Simulation summary

intermetallic Li2InV [#194], under 2 GPa by PBE -> electronic density of states near the Fermi level (within about 0.2 eV) 0.742 states/eV per atom, spin polarization near the Fermi level 37.57 %, largest local spin magnetic moment μ_spin 3.435 Bohr magnetons
GeSb2Te4 [R-3m] by PBEsol (remark: doubtful) -> electronic density of states near the Fermi level (within about 0.2 eV) 0.326 states/eV per atom
InGa2AlO6 [R3] by PBE -> effective mass of electrons 0.23 m₀
TaNbO5 [I4mm] by SevenNet-l3i5 (machine-learned potential) -> atomic volume 19 A^3/atom
KHSO4 [#14] by PBEsol -> mean distance d_avg of the 12 nearest atoms from the K site 3.086 angstrom
Zr6CN3 [#146], biaxial ε∥ = -1.5%, (0001) plane by r2SCAN -> atomic volume 14 A^3/atom
Ni4Pt4Ge3Si5 [#6], uniaxial strain ε = +1.2% along [010] by PBEsol -> electronic density of states near the Fermi level (within about 0.4 eV) 0.284 states/eV per atom, strain energy 0.697 meV atom⁻¹, axial stress under uniaxial loading (tensile positive) 1.385 GPa
NdOI [#129], under 8 GPa by LDA (VWN) -> largest local spin magnetic moment μ_spin 3.007 Bohr magnetons
lithium iron telluride Li2FeTe2 [#115], biaxial ε∥ = +0.5%, (001) plane by r2SCAN (remark: not the ground state) -> largest local spin magnetic moment μ_spin 3.483 Bohr magnetons
molybdenum chromium carbide MoCr22C6 [#225] by PBE -> cell parameter a 10.59 angstrom
titanium vanadium oxide TiVO4 [#65] by BLYP -> magnetic moment 0.2 μ_B/atom
ZrPCl [P-4m2], at 0.5 GPa by TPSS -> directionally averaged hole effective mass (harmonic mean) 0.815 m₀
AgLaOS [#156], +3.6% strain along the [1-100] axis, no transverse cell relaxation by PBEsol -> mean nearest-neighbor separation 2.413 angstrom, shortest La–neighbor distance in the first coordination shell 2.402 angstrom, longest La bond length in the first coordination shell 2.484 angstrom
mercury tin selenide HgSnSe2 [#166] by LDA -> bulk modulus B0 67 GPa
sodium lanthanum titanium oxide NaLaTi2O6 [#123], uniaxial strain ε = -1.6% along [110] by PBEsol -> strain energy 2.526 meV atom⁻¹, axial stress under uniaxial loading (tensile positive) -4.183 GPa
strontium tin oxide SrSnO2 [#99] by r2SCAN+rVV10 (remark: doubtful: it includes the strain energy of another functional's geometry) -> ΔEf -2.2 eV/atom
CaHBr, free-standing 2D crystal by PBE -> IP 7.3 eV
Sc2Ca2CAs2 [#187], uniaxial strain ε = +2.4% along [0001] by PBEsol -> average transverse strain -0.603 %
titanium tungsten oxide Ti3WO8 [#1] by PBE -> largest local spin magnetic moment μ_spin 0.393 Bohr magnetons
LiCs2AsI6 [#123], biaxial ε∥ = +3%, (001) plane by PW91 -> computed band gap Eg 0.0 eV
LiLa2RuO6 [P21/c], +0.75% biaxial strain in the (100) plane by PBE (remark: not the ground state) -> largest local spin magnetic moment μ_spin 1.910 Bohr magnetons, strain energy 0.620 meV atom⁻¹, avg. in-plane stress (+ = tension) 1.342 GPa; vs expt.: unstrained LiLa2RuO6 (P21/c): ordered moment 2.2 μB (for Ru, give or take 0.2, by neutron diffraction)
barium strontium titanium oxide BaSrTi2O6 [#225] by PBE -> ΔEf -3.1 eV/atom
monoclinic InSe [#12], under biaxial strain of +2.25% in the (010) plane, other dimensions fixed by PBE+D3(BJ) -> strain energy 7.710 meV atom⁻¹, avg. in-plane stress (+ = tension) 2.020 GPa
ilmenite-type MnGeO3 [#148] by r2SCAN -> largest local spin magnetic moment μ_spin 4.530 Bohr magnetons; vs expt.: ordered moment 4.6 μB (for Mn, 4.2 K, time-of-flight neutron powder diffraction)